{"compound": "Al3P2As", "space_group": "Imm2", "method": "GGA-PBEsol", "atomic volume [Å³ per atom]": 21}
{"compound": "rock-salt GaP", "space_group": "Fm-3m, cubic", "experimental value": "GaP (F-43m): volume 20.24 Å³/atom (diffraction)", "method": "PW91", "atomic volume [Å³ per atom]": 17}
{"compound": "Rb₂SrCo₂F₈", "space_group": "R-3m, rhombohedral", "method": "PBE+U", "atomic volume [Å³ per atom]": 19}
{"compound": "Pt₂Ni₂GeSi₃", "space_group": "Pm, monoclinic", "system": "-2% biaxial strain in the (010) plane", "method": "GGA-PBE", "atomic volume [Å³ per atom]": 14}
{"compound": "CrMoN2", "space_group": "P-3m1", "system": "+0.75% uniaxial strain along [1-100]", "method": "BLYP", "atomic volume [Å³ per atom]": 10}
{"compound": "BaY₂Zr", "space_group": "P-6m2, hexagonal", "method": "GGA-PBEsol", "atomic volume [Å³ per atom]": 32}
{"compound": "ScTaO₄", "space_group": "Cmc2₁, orthorhombic", "system": "+1.5% uniaxial strain along [010]", "method": "GGA-PBEsol", "atomic volume [Å³ per atom]": 13}
{"compound": "Al₄Te₂SeS", "space_group": "P3m1, trigonal", "method": "PET-OMat-S+D3(BJ) (machine-learned potential)", "atomic volume [Å³ per atom]": 27}
{"compound": "Cs₄V₂S₅", "space_group": "Cm, monoclinic", "system": "-2.4% biaxial strain in the (010) plane", "method": "PET-OMat-S (machine-learned potential)", "atomic volume [Å³ per atom]": 42}
{"compound": "TiO₂(B)", "system": "+1.2% uniaxial strain along [010]", "experimental value": "unstrained TiO2 (P42/mnm): volume 10.39 Å³/atom (300 K, diffraction)", "method": "DFT-LDA", "atomic volume [Å³ per atom]": 12}
{"compound": "TaSiCSn", "space_group": "Pmm2", "system": "-1.5% uniaxial strain along [001]", "method": "PET-MAD-S 1.6 (machine-learned potential)", "atomic volume [Å³ per atom]": 17}
{"compound": "MnS₂", "space_group": "Pa-3, cubic", "method": "GGA-PBEsol", "atomic volume [Å³ per atom]": 13}
{"compound": "In₂AlAs₂Sb", "space_group": "P3m1, trigonal", "method": "revPBE+D3(BJ)", "atomic volume [Å³ per atom]": 28}
{"compound": "GeSiO4", "space_group": "C2", "method": "rigid-ion Morse (force field)", "atomic volume [Å³ per atom]": 18}
{"compound": "As", "space_group": "Pm-3m, cubic", "experimental value": "As (R-3m): volume 21.30 Å³/atom (4 K, diffraction)", "method": "SevenNet-0 (machine-learned potential)", "atomic volume [Å³ per atom]": 20}
{"compound": "alpha-Sn", "space_group": "Fd-3m, cubic", "experimental value": "volume 34.19 Å³/atom (diffraction)", "method": "SevenNet-l3i5 (machine-learned potential)", "atomic volume [Å³ per atom]": 37}
{"compound": "Co₃NiSi₈", "space_group": "Cmmm, orthorhombic", "system": "-0.8% biaxial strain in the (001) plane", "method": "PET-MAD-S 1.6 (machine-learned potential)", "atomic volume [Å³ per atom]": 12}
{"compound": "Hf₃NbO₈", "space_group": "P-4m2, tetragonal", "system": "+1.6% biaxial strain in the (110) plane", "method": "PET-MAD-S 1.6 (machine-learned potential)", "atomic volume [Å³ per atom]": 11}
{"compound": "Cr7Cd2Sn6", "space_group": "P2/m", "method": "GGA-PBE", "atomic volume [Å³ per atom]": 20}
{"compound": "Ga₂AlN₂Sb", "space_group": "Cm, monoclinic", "method": "GGA-PBE", "atomic volume [Å³ per atom]": 16}
{"compound": "Cd₂ZnTe₃", "space_group": "Cm, monoclinic", "system": "-0.5% uniaxial strain along [001]", "method": "Stillinger-Weber (force field)", "atomic volume [Å³ per atom]": 32}
{"compound": "TiN", "system": "-1% uniaxial strain along [110]", "experimental value": "unstrained TiN (Fm-3m): volume 9.51 Å³/atom (diffraction)", "method": "MEAM (force field)", "atomic volume [Å³ per atom]": 9}
{"compound": "GaAlS3", "space_group": "C2/m", "method": "GGA-PBEsol", "atomic volume [Å³ per atom]": 19}
{"compound": "NbTaAl₆", "space_group": "C2/m, monoclinic", "system": "-2% biaxial strain in the (001) plane", "method": "PET-OMat-S (machine-learned potential)", "atomic volume [Å³ per atom]": 16}
{"compound": "TaNb2N3", "space_group": "Cm", "method": "MACE-MPA-0 (machine-learned potential)", "atomic volume [Å³ per atom]": 11}
{"compound": "Mg₂Cd₂SSeTe₂", "space_group": "Pmm2, orthorhombic", "system": "-0.5% biaxial strain in the (001) plane", "method": "PET-OMat-S (machine-learned potential)", "atomic volume [Å³ per atom]": 31}
{"compound": "Au", "experimental value": "volume 16.88 Å³/atom (293 K, diffraction)", "method": "RPBE", "atomic volume [Å³ per atom]": 19}
{"compound": "RbLiPb2Cl6", "space_group": "P4/mmm", "system": "at 3 GPa", "method": "SevenNet-0 (machine-learned potential)", "atomic volume [Å³ per atom]": 32}
{"compound": "IF₃", "space_group": "Cmc2₁, orthorhombic", "method": "PET-OMAD-S+D3(BJ) (machine-learned potential)", "remark": "doubtful: it relaxed to a cell whose proportions differ from the given one's by over 8%", "atomic volume [Å³ per atom]": 17}
{"compound": "In₄P₂AsSb", "space_group": "Pm, monoclinic", "system": "+1.5% uniaxial strain along [001]", "method": "r²SCAN", "atomic volume [Å³ per atom]": 29}
{"compound": "SnZnO₂", "space_group": "R-3m, rhombohedral", "method": "rev-vdW-DF2", "atomic volume [Å³ per atom]": 15}
{"compound": "CdHg3Se4", "space_group": "P-43m", "system": "-1% biaxial strain in the (001) plane", "method": "PET-MAD-S 1.6 (machine-learned potential)", "atomic volume [Å³ per atom]": 29}